Calculated properties

compound	space group	case	expt.	functional	remark	result
Sr4Hf4O11	Amm2	-	-	PBEsol	-	calculated energy gap 0.53 eV
As1 In6 N5	P31m, no. 157	uniaxial [11-20] strain of -2.4%	-	r²SCAN	-	mean transverse normal strain 0.749 %
YIr2Si2	P4/nmm	-1.2% uniaxial strain along [001]	unstrained YIr2Si2 (P4/nmm): volume = 16.12 Å³/atom (293 K, diffraction)	PET-OMat-S (machine-learned potential)	-	volume 16.8 Å3/atom
CrPt12Zn3	P4/mmm	-1.5% biaxial strain in the (001) plane	-	WC	-	near-Fermi-level density of states (DOS, window half-width ≈ 0.4 eV) 0.836 states/eV per atom; spin polarization near the Fermi level 15.91 %; maximum site-projected spin moment 2.654 Bohr magnetons
O4 S1 Te1	C2/c, no. 15	under 2 GPa pressure	-	LDA	-	calculated energy gap 2.56 eV
Al1 Co1 Ni1	P3m1, no. 156	-	-	LDA	-	calculated energy gap 0.00 eV
C10H6Cl2N2O4	P-1, no. 2	-	-	rVV10	-	calculated energy gap 1.26 eV
As1 Mg1 P1	C222, no. 21	strained +0.75% in shear between [001] and [010]	-	PBEsol	-	strong optical absorption onset E_onset at 10 μm⁻¹ 1.973 eV; power reflection coefficient at 589 nm 40.14 %; 589 nm refractive index 4.365; extinction coefficient k at 589 nm 0.620; 193 nm refractive index 1.219; extinction coefficient k at 193 nm 2.437
N3 Sc1 W1	Pmc2_1, no. 26	-	-	RS-DDH	-	calculated minimum direct band gap 2.443 eV; 50th-percentile optical transition energy 5.428 eV
Ba1 Ca1 Sn2 Zn2	Imm2, no. 44	under 4 GPa pressure	-	r²SCAN	-	unit cell dimension a 4.566 Å; b 17.55 Å; c-axis length 7.880 Å; D_calc 5.738 g/cc; ⟨d_NN⟩ 2.863 Å; shortest Ba–neighbor distance in the first coordination shell 3.408 Å
TiGaPt10P2	I4/mmm	-	-	PET-MAD-S 1.6 (machine-learned potential)	-	heat of formation -0.61 eV per atom
Hf3 In2	R-3m, no. 166	-	-	PET-OMat-S (machine-learned potential)	without LO-TO splitting	highest phonon wavenumber at q = 0 (without LO–TO splitting) 164 1/cm
Mg1 O2 Sn1	P2_1/m, no. 11	at the lattice parameters of SnCdO2	-	PBEsol	doubtful	conduction-band effective mass 0.67 m₀
HfTiZr4In4	P4/m	-	-	HSE06	-	heat of formation -0.23 eV per atom
Ca2 Cd1 Te3	Immm, no. 71	-	-	mTASK	-	calculated energy gap 2.03 eV
Ag4 Sn1	C2/m, no. 12	(100) in-plane biaxial strain of +3.6%	-	r²SCAN	-	longest Ag–neighbour distance in the first coordination sphere 3.100 Å; out-of-plane strain normal to (100) -5.493 %
CaRh3Ge2	P6/mmm	-	-	HSE06	without LO-TO splitting	highest phonon wavenumber at q = 0 (without LO–TO splitting) 285 1/cm
rhombohedral CdSnO3	-	-	band gap = 3.07 eV (ilmenite)	OFR2	-	calculated energy gap 1.25 eV
SiSSe	I-4m2	-	-	DD-RSH-CAM	-	calculated energy gap 2.56 eV
As1 Pd2 Te1	P-6m2, no. 187	-	-	r²SCAN	-	D_calc 8.770 g/cc; ⟨d_NN⟩ 2.687 Å; unit cell dimension a 3.980 Å; c-axis length 5.734 Å; average As-site bond length (6 nearest neighbors) 2.665 Å
La2FeIr4Ga3	P-4m2	-	-	mBEEF	not the ground state	magnetic moment 0.35 μB per atom
Cd3 Mg1 S2 Te2	Pmm2, no. 25	(100) in-plane biaxial strain of -0.8%	-	r²SCAN	-	unit cell dimension a 4.366 Å; b 4.451 Å; c-axis length 12.00 Å; D_calc 4.849 g/cc; ⟨d_NN⟩ 2.629 Å; shortest Mg–neighbor distance in the first coordination shell 2.484 Å
Mg1 Rh1 Ru1 Zr1	P4/nmm, no. 129	-	-	r²SCAN	-	volume 16.2 Å3/atom
L21 ZrCo2Sn	-	-	-	PBEsol	-	near-Fermi-level density of states (DOS, window half-width ≈ 0.2 eV) 0.306 states/eV per atom; mean magnitude of the group velocity on the Fermi surface 3.594 10⁵ m/s; maximum site-projected spin moment 1.030 Bohr magnetons